First-principles data

Mo<sub>2</sub>Ge [P-31m] by PBEsol → lowest zone-center optical phonon frequency (negative if imaginary) 27.34 1/cm
BTaO4 [F-43m] by MACE-MPA-0 (machine-learned potential) → lowest zone-center optical phonon frequency (negative if imaginary) 58.12 1/cm
MnSe2 [P63/mmc], on the lattice of VSe2 by rVV10 → lowest zone-center optical phonon frequency (negative if imaginary) 15.68 1/cm
anatase titanium dioxide, +0.5% uniaxial deformation along [110] by r2SCAN → lowest zone-center optical phonon frequency (negative if imaginary) 148.7 1/cm, mean κ<sub>lat</sub> (T = 300 K) 11.68 W/m·K, κ<sub>L</sub> perpendicular to c at room temperature 13.92 W/m·K, lattice thermal conductivity parallel to c (300 K) 7.190 W/m·K, directionally averaged lattice thermal conductivity at room temperature without isotope scattering 11.72 W/m·K [lab value: TiO2 (I41/amd): thermal conductivity 13.9 W/(m K) (film, 345 nm, in the basal plane, 295 K, beam-offset time-domain thermoreflectance), thermal conductivity 4.3 W/(m K) (film, 345 nm, along c, 295 K, time-domain thermoreflectance); TiO2 (anatase, I41/amd): thermal conductivity 5.7 W/(m K) (300 nm polycrystalline sputtered film, through-thickness, electrical conductivity below 3 S/m, pulsed light heating thermoreflectance)]
WGe2 [I4/mmm], -2% biaxial strain in the (001) plane by HSE06 → lowest zone-center optical phonon frequency (negative if imaginary) 186.5 1/cm
Fe<sub>3</sub>Cu [I4/mmm] by PBEsol → lowest zone-center optical phonon frequency (negative if imaginary) 213.6 1/cm
MgSiO3 [R32], at 2 GPa by r2SCAN → lowest zone-center optical phonon frequency (negative if imaginary) 239.5 1/cm, mean κ<sub>lat</sub> (T = 300 K) 20.44 W/m·K, κ<sub>L</sub> perpendicular to c at room temperature 18.40 W/m·K, lattice thermal conductivity parallel to c (300 K) 24.51 W/m·K, directionally averaged lattice thermal conductivity at room temperature without isotope scattering 20.70 W/m·K [lab value: MgSiO3 (enstatite, Pbca) at ambient pressure: thermal conductivity 4.34 W/(m K) (293 K)]
MgCdS2 [I-42d] by PBEsol → lowest zone-center optical phonon frequency (negative if imaginary) 64.55 1/cm, average high-frequency dielectric constant 5.032, polarization-averaged long-wavelength refractive index 2.243, birefringence Δn (n<sub>e</sub> − n<sub>o</sub>) 0.003
Sc3Sb2Se [Immm], -3.6% uniaxial strain along [100], other dimensions held by r2SCAN → lowest zone-center optical phonon frequency (negative if imaginary) 67.70 1/cm
TaTiMo<sub>10</sub> [P-1] by r2SCAN → lowest zone-center optical phonon frequency (negative if imaginary) 134.1 1/cm
ordered Hg<sub>0.75</sub>Zn<sub>0.25</sub>Te [R3m] by r2SCAN → lowest zone-center optical phonon frequency (negative if imaginary) 17.83 1/cm
In3GaAs3Sb [Pm], -1.5% uniaxial strain along [001] by PET-OMat-S (machine-learned potential) → lowest zone-center optical phonon frequency (negative if imaginary) 32.82 1/cm
Hf<sub>2</sub>Ti<sub>2</sub>O [P4/mmm] by PBEsol → lowest zone-center optical phonon frequency (negative if imaginary) 126.8 1/cm
HfAu2In [Fm-3m] by HSE06 → lowest zone-center optical phonon frequency (negative if imaginary) 84.55 1/cm
TiTa<sub>3</sub>Si<sub>2</sub> [Fmm2] by HSEsol → lowest zone-center optical phonon frequency (negative if imaginary) 117.9 1/cm
InBPSb [R3m] by MACE-MPA-0 (machine-learned potential) → lowest zone-center optical phonon frequency (negative if imaginary) 21.57 1/cm